DFT results

compound  symmetry  system  theory  remark  result  experimental value
Pt10Tl2AsP  Pmmm  -  DFT-PBEsol  -  lattice constant a 3.988 Å; lattice constant b 7.111 Å; lattice constant c 7.977 Å; density 18.10 g/cm³; mean distance to the nearest neighbour 2.551 Å; shortest distance from Pt to its first shell of neighbours 2.421 Å  -
cubic LaGaO₃  Pm3̄m, #221  under 4 GPa pressure  MACE-MPA-0 (machine-learned potential)  without LO-TO splitting  top optical phonon 637 cm-1  -
Al2PAs  P3m1  -  DFT-PBE  -  lowest optical phonon at the zone centre (negative if imaginary) 62.62 cm⁻¹  -
hexagonal BiTeCl  P6₃mc, #186  -  PBE+D3(BJ)  -  energy of formation -0.63 eV/atom  formation enthalpy -165.2 kJ/mol, or -0.5709 eV/atom (298 K, from decomposition vapour pressure data)
GeSi3  P3m1  at 8 GPa  hybrid DFT (HSE06)  -  calculated smallest direct gap 1.649 eV  -
trigonal V₂N  P3̄m1, #164  at the lattice parameters of Ta₂N  DFT (LDA)  -  density of states within about 0.2 eV of the Fermi level 0.623 states/eV per atom; mean Fermi velocity 3.014 10⁵ m/s  -
monoclinic Fe₂Pt₃Ni₃  C2/m, #12  +1% equibiaxial strain in (001)  MACE-MPA-0 (machine-learned potential)  -  volume 13.4 Å³/atom  -
tetragonal La₂Rh₂Li  P4/mbm, #127  -  PET-OMAD-S (machine-learned potential)  -  volume 22.2 Å³/atom  -
cubic CoPd  Pm3̄m, #221  -  EAM (force field)  -  volume 13.1 Å³/atom  -
orthorhombic Cd₂SnCuO₄  Pmm2, #25  -  DFT-PBE  -  energy of formation -0.83 eV/atom  -
trigonal PbCdSSe  P3m1, #156  [112̄0] axis strained uniaxially by -1%  DFT (LDA)  -  calculated band gap 0.35 eV  -
D023 ZrAl₃  I4/mmm, #139  under 10 GPa pressure  DFT (r2SCAN)  -  lattice constant a 3.900 Å; lattice constant c 16.74 Å; density 4.491 g/cm³; mean distance to the nearest neighbour 2.758 Å; shortest distance from Zr to its first shell of neighbours 2.759 Å; longest distance from Zr to its first shell of neighbours 2.935 Å  ZrAl3 (I4/mmm) at ambient pressure: a = 4.009, c = 17.261 Å (diffraction); ZrAl3 (tetragonal, I4/mmm) at ambient pressure: density 4.1 g/cm³